Ti3SiSe8 in C2/m
functional: DFT-LDA
near-Fermi-level density of states (DOS, window half-width ≈ 0.4 eV): 0.371 states/eV per atom

GeInSb3Te7 in P3m1, no. 156
functional: DFT (PBEsol)
near-Fermi-level density of states (DOS, window half-width ≈ 0.4 eV): 0.205 states/eV per atom

ordered W0.75Mo0.25Se2 in Pmm2, no. 25
functional: GFN1-xTB (tight binding)
directional harmonic mean hole mass ⟨1/mh*⟩⁻¹: 0.761 m_e

AlBP2 in P-3m1
functional: rSCAN
near-Fermi-level density of states (DOS, window half-width ≈ 0.2 eV): 0.300 states/eV per atom

InBPSb in R3m, no. 160
functional: r2SCAN meta-GGA
remark: without LO-TO splitting
top zone-centre optical mode: 681 cm-1

Li2IrO3 (lithium iridate) in C2/m, no. 12, +2% strain applied along the [001] axis
functional: SevenNet-0 (machine-learned potential)
mean atomic volume: 13.4 Å3/atom

HfSi2N4 in Imma, no. 74
functional: DFT (PBEsol)
average electron effective mass: 0.35 m_e

rutile vanadium dioxide
functional: r2SCAN meta-GGA
mean atomic volume: 9.7 Å3/atom
measured: volume = 9.77 Å³/atom (diffraction)

CrFeNi2 in Pmmm, no. 47, ε_biax = -1.6% in the (001) plane
functional: MEAM (force field)
mean atomic volume: 11.3 Å3/atom

tetrataenite (NiFe)
functional: DFT (PBEsol)
net magnetic moment μ: 1.58 Bohr magnetons per atom
measured: NiFe (alloy, Fm-3m): saturation moment per atom = 1.64 μB (magnetic induction)

defect chalcopyrite ZnGa2Se4 in I-4, +0.75% shear strain between [110] and [001]
functional: PET-OMat-S (machine-learned potential)
energy difference ΔE with respect to the unstrained lattice: 0.132 meV/atom
τ: 0.235 GPa

ScB5N6 in P-62m, no. 189
functional: rev-vdW-DF2
formation energy per atom: -1.06 eV/atom

ordered Hf0.25Ti0.75N in Pm-3m, no. 221
functional: DFT (PBEsol)
formation energy per atom: -1.88 eV/atom

BaAuBi in P63/mmc, no. 194
functional: HSE06 hybrid DFT
calculated bandgap energy: 0.00 eV

NaH2OCl in Cmcm, at 4.5 GPa
functional: DFT (PBEsol)
cell length a: 7.648 Å
b-axis lattice constant: 7.786 Å
c lattice constant: 7.991 Å
ρ: 2.134 g/cm³
mean nearest-neighbour (NN) spacing: 1.454 Å
shortest O–X distance (X in the first shell): 0.995 Å

InGa3As3Sb in Pmm2
functional: PET-OMat-S (machine-learned potential)
Debye temperature from elastic constants: 264.9 K

ordered ReS1.25Se0.25Te0.5 in P3m1, no. 156
functional: rev-vdW-DF2
formation energy per atom: -0.20 eV/atom

In2AlSb2As in P3m1, no. 156
functional: DFT (PBEsol)
lowest q = 0 optical phonon frequency ν_opt (minus sign if imaginary): 32.36 cm-1

GaAl2AsSb2 in Cm, no. 8
functional: r²SCAN+SOC
directional harmonic mean hole mass ⟨1/mh*⟩⁻¹: 0.162 m_e

EuTl16Al12 in I-43m, no. 217
functional: PBE+U
cell length a: 11.44 Å

cubic boron phosphide
functional: DFT (PBEsol)
low-frequency dielectric constant: 9.5
measured: static permittivity = 11 (cubic, 298 K)

ordered In0.5Ga0.5As in Cm, no. 8, +1.6% strain applied along the [010] axis
functional: PET-OMat-S+D3(BJ) (machine-learned potential)
energy difference ΔE with respect to the unstrained lattice: 1.640 meV/atom
uniaxial stress (+ tensile, − compressive): 1.260 GPa

ordered Sc0.75In0.25N in P4/mmm, no. 123
functional: GW (G0W0 from PBE)
calculated smallest valence-to-conduction band gap at the same k-point: 1.214 eV

SnZnO2 in P-6m2
functional: r2SCAN meta-GGA
remark: doubtful: it includes the strain energy of another functional's geometry
formation energy per atom: -0.97 eV/atom